Calculated properties

We ran r2SCAN on AlCuSr2 [Amm2] and found that its N(EF) is 0.47 per eV per atom and its Sommerfeld parameter γ from the bare DOS at EF is 4.40 mJ/(mol K²).
When IrCoSi [Pnma] is calculated with r²SCAN with spin–orbit coupling, the MAE/V is 0.54 MJ/m³, the magnetic anisotropy ΔE is 0.12 meV per magnetic atom, the magnetic anisotropy field HK is 3.1 T, the hardness parameter κ is 1.86 and the upper limit of the energy product is 39 kJ/m³.
We ran HSE06 on CaBiB2O6 [R-3] and found that its calculated minimum direct band gap is 1.28 eV and its calculated band gap with SOC is 0.98 eV.
When Ia-3 Lu2O3(100) on P41212 SiO2(001) is calculated with r²SCAN+rVV10, the work per unit area to separate the interface into two free surfaces is 2.15 J m⁻² and the interface dipole (ID) is -1.86 eV.
When NpLaLi2O2Se2 [P4mm] is calculated with r2SCAN, the centre of gravity of the occupied Np 5f states with respect to the top of the valence band is -0.21 eV.
We ran r²SCAN with spin–orbit coupling on LaTe3 (lanthanum tritelluride) [Cmcm] (remark: The undoped crystal's own electrons and holes change the coefficient by 10 μV/K or more up to 10²¹ per cm³ at 300 K, up to 10²¹ at 600 K and up to 10²¹ at 900 K, and the second set's often at heavier doping and lower temperature too. Those values, of which some even have their sign reversed, hang on the overlap, and on giving electrons and holes the same relaxation time. r2SCAN can close a real gap. HSE06 gives these bands no gap) and found that its intrinsic a-axis thermopower at 600 K is -4 μV/K, its intrinsic a-axis thermopower at 900 K is -6 μV/K, its thermoelectric power of the undoped crystal parallel to the b axis at room temperature is 10 μV/K and its thermoelectric power of the undoped crystal parallel to the b axis at 600 K is 49 μV/K.
We ran HSE06 with spin–orbit coupling on hole transport in Zn4MgTe5 [P3m1] and found that its maximum PF/τ at room temperature with a Seebeck coefficient of at least 100 μV/K in magnitude is 3.2 ×10¹⁰ W/(m K² s).
We ran HSE06 with a spin-orbit shift on Bi2Te2Se on ZrS3 and found that its calculated energy gap of ZrS3 is 2.013 eV and its calculated energy gap of Bi2Te2Se is 0.506 eV.
In experiments on Li (Im-3m), the longitudinal speed of sound is 6030 m/s (bcc, 293 K), the transverse speed of sound is 2.3 km/s (polycrystal, 295 K, ultrasonic pulse-echo) and the Debye temperature is 344 K (low-temperature value). When bcc lithium is calculated with rVV10, the longitudinal sound velocity is 5.91 km s⁻¹, the transverse acoustic velocity is 2.76 km s⁻¹ and the Debye temp. is 300 K.
We ran r2SCAN on Pt3IrSi4 [Pm] and found that its principal component of the electric field gradient at the iridium site is -7.47 ×10²¹ V/m², its η of the EFG at Ir is 0.24, its absolute value of the nuclear quadrupole coupling constant of iridium is 147 MHz and its Ir NQR frequency ν_NQR (highest line) is 74.4 MHz.
When Pa2Rb3S5Br2 [I4/mmm] is calculated with r²SCAN+rVV10, the absolute local spin moment on Pa including SOC is 0.39 μB.
We ran r2SCAN on ZrY2La [R3m] and found that its absolute value of the nuclear quadrupole coupling constant of zirconium is 40.6 MHz and its Zr NQR frequency ν_NQR (highest line) is 12.2 MHz.